| Formula | Symmetry | Case | Functional | Remark | Average volume per atom [Å^3/atom] | experiment |
|---|---|---|---|---|---|---|
| Cd5 Se2 Te5 Zn2 | R3m | - | DFT (r2SCAN) | - | 32 | - |
| Mo5 Ta2 | C2/m | - | r2SCAN+rVV10 | - | 16 | - |
| C₄H₇N₃S₂ | P2₁/c | - | r2SCAN+rVV10 | doubtful: the cells may differ in a second way, such as a distortion that only some of them made, so their differences needn't come from the stated change | 11 | - |
| Ba1 P1 Rb1 | F4̄3m | - | hybrid DFT (HSE06) | - | 39 | - |
| FePt5 | P4/mmm | - | DFT (PBEsol) | - | 14 | - |
| C₈H₅ClN₄ | P1̄ | -0.5% biaxial strain in the (001) plane | CHGNet 0.3.0+D3(BJ) (machine-learned potential) | - | 11 | unstrained C8H5ClN4 (P-1): volume = 11.48 Å³/atom (187 K, diffraction) |
| Pt2Mo-type VNi₂ | - | +2.4% biaxial strain in the (001) plane | MEAM (force field) | doubtful: it relaxed to a cell whose proportions differ from the given one's by over 8% | 13 | unstrained VNi2 (Immm): volume = 11.57 Å³/atom (diffraction) |
| Ge2 Hf1 O8 Ti1 | I4̄ | +1.6% biaxial strain in the (001) plane | rSCAN | - | 10 | - |
| Ba1 Sn2 Te3 | P3̄m1 | P-3m1 order with 33% unlike pairs | DFT (r2SCAN) | - | 36 | - |
| Ir3 Nb4 Pt1 | P2/m | at 7.5 GPa | PET-MAD-S 1.6 (machine-learned potential) | - | 16 | - |
| F1 Ge1 H6 N1 | R3m | - | HSE06+D3 | - | 10 | - |
| SC16 GaAs | - | -3% uniaxial strain along [111] | Tersoff (force field) | - | 20 | unstrained GaAs (F-43m): volume = 22.59 Å³/atom (diffraction) |
| stannite-type Cu₂HgGeS₄ | - | -1% biaxial strain in the (110) plane | DFT (PBEsol) | - | 19 | unstrained Cu2HgGeS4 (I-42m): volume = 19.84 Å³/atom (diffraction) |
| C₅H₁₁NO₂ | P2₁/c | at 2 GPa | r2SCAN+D3(BJ)-ATM | - | 7 | C5H11NO2 (P21/c) at ambient pressure: volume = 8.79 Å³/atom (100 K, diffraction) |
| Al2 Ba2 O5 | P4/mmm | at 20 GPa | rigid-ion Morse (force field) | - | 12 | - |
| Ge1 Pt3 Y1 | P4mm | - | hybrid DFT (HSE06) | - | 19 | - |
| Cd1 Ir5 La2 Pt1 | Cm | at 5 GPa | BEEF-vdW | - | 19 | - |
| C₁₀H₆Br₂AgI₄N₂ | P1̄ | at 1 GPa | rVV10 | - | 17 | - |
| Nb15 Sn1 | Pm3̄m | - | MACE-MPA-0 (machine-learned potential) | - | 18 | - |
| Nb1 Pt2 Se4 Te2 | Cm | - | r2SCAN+rVV10 | - | 24 | - |
| Ag2 Co1 S4 Sn1 | I4̄ | +0.5% biaxial strain in the (001) plane | DFT (PBEsol) | - | 21 | - |
| La2 Ni2 P2 Si1 Sn1 | P4mm | - | DFT (r2SCAN) | - | 21 | - |
| Se8 Ta1 W3 | Pmm2 | -0.8% biaxial strain in the (010) plane | rev-vdW-DF2 | - | 21 | - |
| Br6 Cs1 Ta1 | C2/m | - | PET-OMat-S (machine-learned potential) | - | 43 | - |
| Cd2 Mn1 N4 P1 | Fmm2 | - | HISS | - | 12 | - |
| In7 Pb5 | Pmm2 | - | HISS | - | 28 | - |
| Heusler ScPt₂Al | - | - | PET-OMAD-S (machine-learned potential) | - | 16 | - |
| Mg1 S4 Ta2 | Imm2 | at 4 GPa | DFT (PBEsol) | - | 17 | - |
| Al4 Fe5 Ga1 | P4/mmm | - | SevenNet-l3i5 (machine-learned potential) | - | 12 | - |
| Fe5Si | P-3m1 | - | WC | - | 11 | - |
| bcc In | - | - | DFT-LDA | - | 25 | In (I4/mmm): volume = 26.14 Å³/atom (diffraction) |
| Al2 Ba1 Ga2 O7 | P6₃/m | at 4.5 GPa | AM05 | - | 12 | - |